Computed values

At the PET-OMat-S (machine-learned potential) level, Ta2Ag (space group P-3m1, no. 164) shows an elastic stiffness coefficient c44 of 30.58 GPa, a Poisson's ratio (Hill) of 0.392, a polycrystalline longitudinal sound velocity of 3.829 km s⁻¹, a S-wave velocity of the polycrystalline material of 1.617 km s⁻¹ and a Debye temperature ΘD from the average sound velocity of 207.0 K.
At the GW (G₀W₀@PBE) level, B1 SrS (at 2 GPa) shows a calculated energy band gap of 3.78 eV. In experiments on SrS (Fm-3m) at ambient pressure, the band gap is 4.1 eV.
According to PET-OMAD-S (machine-learned potential), Mg4Tl3Ag (space group Im-3m, no. 229) has an isotropic shear modulus μ (Hill approximation) of 12.17 GPa, a Young's modulus (Voigt–Reuss–Hill average) of 33.49 GPa, a highest Γ-point phonon frequency of the simulation cell of 209.7 1/cm, a mixing energy relative to MgTl and MgAg in the Pm-3m structure of 43.56 meV/atom and a Poisson's ratio (Hill) of 0.376.
According to PBE+D3, cubic BN (+1% biaxial strain in the (110) plane) has a calculated Eg^dir of 8.529 eV. In experiments on BN (hexagonal (layered), P63/mmc), the smallest direct gap is 6.42 eV (film, 300 K, photocurrent excitation spectroscopy).